HfSi$_{2}$O$_{6}$ in C222, -2.4% equibiaxial strain in (100) by DFT (PBEsol) → theoretical energy gap 5.01 eV
MoTeO$_{6}$ in Pmn2$_{1}$ by rev-vdW-DF2 → volume 12.2 A^3/atom
ordered PtSe$_{1.5}$Te$_{0.5}$ in P3m1 by rev-vdW-DF2 → volume 22.0 A^3/atom
Ge3Si3N8 in Pm, -0.75% uniaxial strain along [010] by DFT (PBEsol) → volume 11.3 A^3/atom
TaMo in Pm$\bar{3}$m, (111) plane strained biaxially by +1.5%, remaining dimensions unchanged by SevenNet-l3i5 (machine-learned potential) → lowest zone-centre optic mode frequency (negative when imaginary) 143.4 cm-1
Pt3Fe in Pm-3m, on the lattice of Ni3Fe by DFT (r2SCAN) → total magnetic moment per atom 0.98 μ_B/atom [experiment: unstrained Pt3Fe (disordered fcc, Fm-3m): saturation moment per atom = 1 μB (disordered by cold working, low temperature)]
h-BN, -2% equibiaxial strain in (0001) by optB88-vdW → volume 8.6 A^3/atom [experiment: unstrained BN (P63/mmc): volume = 9.04 Å³/atom (diffraction)]
trigonal Te by DFT-LDA → volume 31.1 A^3/atom [experiment: volume = 33.94 Å³/atom (diffraction)]